Computed values

Cs2KCuF6 (Fm-3m), at 300 K / r2SCAN meta-GGA / phonon frequency below which 50% of the heat is carried for a grain size of 100 nm 47 cm-1 / phonon frequency below which 90% of the heat is carried for a grain size of 100 nm 111 cm-1
BaSr2Bi2 (P-3m1) / r2SCAN+SOC (remark: The undoped crystal's own electrons and holes change the coefficient by 10 μV/K or more up to 10¹⁸ per cm³ at 900 K, and the second set's often at heavier doping and lower temperature too. Those values hang on the gap, and on giving electrons and holes the same relaxation time. r2SCAN usually makes a gap too narrow. HSE06 gives these bands a gap of 1.01 eV) / electrical conductivity per relaxation time σ/τ of the undoped material at 600 K 0.00027 ×10¹⁸ per Ω m s / electrical conductivity per relaxation time σ/τ of the undoped material at 900 K 0.015 ×10¹⁸ per Ω m s
Sr2ZnAsP (Cmc21) / r2SCAN+rVV10 / rms vibrational amplitude of strontium along a single axis at T = 0 K 0.043 Å / rms vibrational amplitude of zinc along a single axis at T = 0 K 0.050 Å / rms vibrational amplitude of arsenic along a single axis at T = 0 K 0.042 Å / rms vibrational amplitude of phosphorus along a single axis at T = 0 K 0.052 Å
orthorhombic Al₂Ru (Fddd, No. 70), at 300 K / r2SCAN meta-GGA / cubic anharmonicity of the forces at classical thermal amplitudes as a percentage of the harmonic term 11 / percent 4-phonon contribution to τ⁻¹ of heat-carrying phonons 3 / Wigner coherence term as a percentage of total κL 2
Ag2HfF6 (P-62m), electrons / r2SCAN+SOC / thermopower S with 1e+18 carriers/cm³ at 900 K -561 μV K⁻¹ / thermopower S with 1e+19 carriers/cm³ at 900 K -364 μV K⁻¹ / thermopower S with 1e+20 carriers/cm³ at 900 K -178 μV K⁻¹
Ca5(BO3)3F (Cm), holes / HSE06+SOC / thermopower S with 1e+18 carriers/cm³ at 900 K 790 μV K⁻¹ / thermopower S with 1e+19 carriers/cm³ at 900 K 591 μV K⁻¹ / thermopower S with 1e+20 carriers/cm³ at 900 K 392 μV K⁻¹ / thermopower S with 1e+21 carriers/cm³ at 900 K 192 μV K⁻¹
austinite AsCaHO₅Zn, p-type conduction / r2SCAN+SOC / thermopower S with 1e+18 carriers/cm³ at 900 K 779 μV K⁻¹ / thermopower S with 1e+19 carriers/cm³ at 900 K 581 μV K⁻¹ / thermopower S with 1e+20 carriers/cm³ at 900 K 382 μV K⁻¹ / thermopower S with 1e+21 carriers/cm³ at 900 K 180 μV K⁻¹
tetragonal KPb (I4₁/acd, No. 142) / r2SCAN meta-GGA / band center of the strongest IR absorption 72 cm-1 / intensity of the strongest IR band 51.5 km/mol / sum of infrared (IR) band intensities 146 km/mol / highest longitudinal-optic (LO) polar mode frequency 116 cm-1
orthorhombic Cu₂SSe₂Sn (Cmc2₁, No. 36) / r2SCAN+SOC (remark: The undoped crystal's own electrons and holes change the coefficient by 10 μV/K or more up to 10¹⁹ per cm³ at 300 K, up to 10²⁰ at 600 K and up to 10²⁰ at 900 K, and the second set's often at heavier doping and lower temperature too. Those values, of which some even have their sign reversed, hang on the gap, and on giving electrons and holes the same relaxation time. r2SCAN usually makes a gap too narrow. HSE06 gives these bands a gap of 0.43 eV) / intrinsic Seebeck coefficient at room temperature with DOS scattering -83 μV K⁻¹ / intrinsic Seebeck coefficient at 600 K with DOS scattering -55 μV K⁻¹ / intrinsic Seebeck coefficient at 900 K with DOS scattering -42 μV K⁻¹
monoclinic CaF₈Zn₃ (Cm, No. 8) / r2SCAN meta-GGA / band center of the strongest IR absorption 360 cm-1 / intensity of the strongest IR band 345 km/mol / sum of infrared (IR) band intensities 2807 km/mol / highest longitudinal-optic (LO) polar mode frequency 546 cm-1
cubic Co₃MnTe₄ (P-43m, No. 215), at 300 K / r2SCAN meta-GGA / lattice thermal conductivity 3.9 W m⁻¹ K⁻¹ / lattice thermal conductivity without isotope scattering 4.0 W m⁻¹ K⁻¹ / κL at 100 nm grain size 2.4 W m⁻¹ K⁻¹ / phononic thermal diffusivity 2.6 mm²/s / ρc_v 1.52 MJ/(m³ K) / heat-capacity-weighted anharmonic linewidth (% of frequency) 1.1
MnGaTaO6 (P42nm), at 600 K / r2SCAN+U / phonon frequency below which 50% of the heat is carried for a grain size of 100 nm 91 cm-1 / phonon frequency below which 90% of the heat is carried for a grain size of 100 nm 300 cm-1
Au3P11 (Cm), electrons / r2SCAN+SOC (remark: The undoped crystal's own electrons and holes change the coefficient by 10 μV/K or more up to 10¹⁸ per cm³ at 600 K and up to 10¹⁹ at 900 K, and the second set's often at heavier doping and lower temperature too. Those values hang on the gap, and on giving electrons and holes the same relaxation time. r2SCAN usually makes a gap too narrow. HSE06 gives these bands a gap of 1.06 eV) / thermopower S with 1e+18 carriers/cm³ at 600 K -622 μV K⁻¹ / thermopower S with 1e+19 carriers/cm³ at 600 K -441 μV K⁻¹ / thermopower S with 1e+20 carriers/cm³ at 600 K -250 μV K⁻¹ / thermopower S with 1e+21 carriers/cm³ at 600 K -84 μV K⁻¹
orthorhombic Al₄BaCaO₈ (Imm2, No. 44) / r2SCAN meta-GGA / mean force-constant self-term for Ba 88 N/m / mean force-constant self-term for Ca 112 N/m / mean force-constant self-term for Al 474 N/m / mean force-constant self-term for O 270 N/m
NaTiO(PO4) (P21/c) / r2SCAN meta-GGA / rms displacement of Na along the a axis at 298 K 0.146 Å / r.m.s. amplitude of vibration of sodium parallel to the b axis at 298 K 0.083 Å / rms thermal displacement of Na atoms parallel to c at 298 K 0.204 Å / rms displacement of Ti along the a axis at 298 K 0.071 Å / r.m.s. amplitude of vibration of titanium parallel to the b axis at 298 K 0.071 Å / rms thermal displacement of Ti atoms parallel to c at 298 K 0.062 Å
orthorhombic Ba₅SSe₄ (Immm, No. 71), p-type conduction / HSE06+SOC / thermopower S with 1e+18 carriers/cm³ at 900 K 721 μV K⁻¹ / thermopower S with 1e+19 carriers/cm³ at 900 K 523 μV K⁻¹ / thermopower S with 1e+20 carriers/cm³ at 900 K 328 μV K⁻¹ / thermopower S with 1e+21 carriers/cm³ at 900 K 158 μV K⁻¹
rhombohedral B₂BaO₆Si (R-3, No. 148) / r2SCAN meta-GGA / mean force-constant self-term for Ba 103 N/m / mean force-constant self-term for Si 452 N/m / mean force-constant self-term for B 633 N/m / mean force-constant self-term for O 373 N/m
monoclinic InSTe (P2₁/c, No. 14) / HSE06+SOC / ni(300 K) 3.7e+15 cm^-3 / ni(600 K) 9.5e+17 cm^-3 / ni(900 K) 7.6e+18 cm^-3
Co3Ni4 (I4/mmm) / r2SCAN meta-GGA (remark: without LO-TO splitting) / highest Γ-point phonon frequency 292 cm-1
rhombohedral Cd₅S₄Se (R3m, No. 160), at 300 K / r2SCAN+rVV10 / phonon frequency below which 50% of the heat is carried for a grain size of 100 nm 46 cm-1 / phonon frequency below which 90% of the heat is carried for a grain size of 100 nm 109 cm-1
Ca6Si2NF (Fm-3m) / r2SCAN meta-GGA (remark: has imaginary modes) / clamped-ion dielectric permittivity ε(∞) 13.8 / index of refraction 3.71 / birefringence magnitude 0.000 / reflectance R (hν < Eg) 0.331 / electronic polarisability 41.8 Å³ per formula unit / highest longitudinal-optic (LO) polar mode frequency 494 cm-1
SrNb4O11 (P6322), holes / HSE06+SOC / thermopower S with 1e+18 carriers/cm³ at room temperature 614 μV K⁻¹ / thermopower S with 1e+19 carriers/cm³ at room temperature 418 μV K⁻¹ / thermopower S with 1e+20 carriers/cm³ at room temperature 245 μV K⁻¹ / thermopower S with 1e+21 carriers/cm³ at room temperature 136 μV K⁻¹
orthorhombic CdHgTe₂ (Pnma, No. 62), at 300 K / r2SCAN+rVV10 / median velocity of phonons carrying heat along the best-conducting direction 0.90 km s⁻¹ / median lifetime of heat-carrying phonons along the direction of highest thermal conductivity 5.6 ps
BiCu2O2(PO4) (Pnma) / r2SCAN meta-GGA / mean atomic volume 12 A^3/atom; vs experimental value: volume 11.86 Å³/atom (diffraction)